Al5AuMoNb (space group Pmm2) by PBEsol -> bulk modulus B 149 GPa
ZnFe3 (space group I4/mmm) by MACE-MPA-0 (machine-learned potential) (remark: doubtful: it relaxed to a cell whose proportions differ from the given one's by over 8%) -> bulk modulus B 141 GPa
ZnCd5Se4Te2 (space group P3m1) by PET-OMat-S+D3(BJ) (machine-learned potential) -> bulk modulus B 46 GPa
BaPbO2 (space group P4/mmm), on the lattice of BaCaO2 by PBEsol -> bulk modulus B 121 GPa
TlNaO (space group Pmmn) by HSE06 (remark: doubtful: it relaxed to a cell whose proportions differ from the given one's by over 8%) -> bulk modulus B 19 GPa
Na2Zn2GeSn (space group P-6m2) by PET-OMat-S (machine-learned potential) -> bulk modulus B 36 GPa
PbGe4SiN8 (space group I-4) by PBEsol -> bulk modulus B 173 GPa
Ta7Ni (space group I4/mmm) by PBEsol -> bulk modulus B 211 GPa
cubic germanium telluride, under an applied pressure of 2 GPa by LDA -> bulk modulus B 68 GPa; vs experiment: GeTe (R3m) at ambient pressure: bulk modulus 35 GPa (synchrotron powder XRD in a diamond anvil cell)
NbTi4N4 (space group I4/m) by PBEsol -> bulk modulus B 265 GPa
Na2LaSbSe4 (space group P2/m) by PBEsol -> bulk modulus B 38 GPa
CoRh2Ta (space group Ama2) by PET-OMat-S (machine-learned potential) -> bulk modulus B 228 GPa
ordered WSi1.5Ge0.5 (space group Amm2) by PET-OMAD-S (machine-learned potential) -> bulk modulus B 208 GPa
GaV4C2As (space group P-6m2) by HSE06 -> bulk modulus B 208 GPa
gallium phosphide (space group Pa-3) by PBEsol -> bulk modulus B 81 GPa; vs experiment: GaP (F-43m): bulk modulus 89.3 GPa
Al4NiAgRu2 (space group P4mm) by HSE06 -> bulk modulus B 157 GPa
Cu3Au2 (space group Fdd2) by PET-OMAD-S (machine-learned potential) -> bulk modulus B 155 GPa
FeMn5Co6 (space group C2/m) by MACE-MPA-0 (machine-learned potential) -> bulk modulus B 89 GPa
silicon carbide (space group I-4) by PET-OMAD-S (machine-learned potential) -> bulk modulus B 192 GPa; vs experiment: SiC (β (cubic), F-43m): bulk modulus 224 GPa
Ni2CuTi5 (space group P4/mmm) by MACE-MPA-0 (machine-learned potential) -> bulk modulus B 127 GPa
IrTa2O6 (space group P-3m1), lattice parameters set to Ru2IrO6 values by SevenNet-l3i5 (machine-learned potential) -> bulk modulus B 353 GPa
GaIrSrO6 (space group P312) by PET-OMat-S (machine-learned potential) -> bulk modulus B 86 GPa
MgBa5 (space group C2/m) by PET-OMat-S (machine-learned potential) -> bulk modulus B 9 GPa
CoCuNi6 (space group P4/mmm) by MACE-MPA-0 (machine-learned potential) -> bulk modulus B 203 GPa
CoMn2Ge (space group F-43m) by PBEsol (remark: doubtful) -> bulk modulus B 220 GPa
MnAl6Si2 (space group P-62m) by MACE-MPA-0 (machine-learned potential) -> bulk modulus B 86 GPa
Hg4Cd2S3Se3 (space group Cm) by Stillinger-Weber (force field) -> bulk modulus B 59 GPa
AuSrP (space group P6_3/mmc) by WC -> bulk modulus B 72 GPa
ZnHgCd4Se6 (space group P3m1) by PBEsol -> bulk modulus B 54 GPa
Ga4Al3As7 (space group R3) by PET-MAD-S 1.6 (machine-learned potential) -> bulk modulus B 67 GPa
Zn4CdSe3Te2 (space group Cm) by MACE-MPA-0 (machine-learned potential) -> bulk modulus B 47 GPa
BaTeWO6 (space group P3) by PBEsol -> bulk modulus B 50 GPa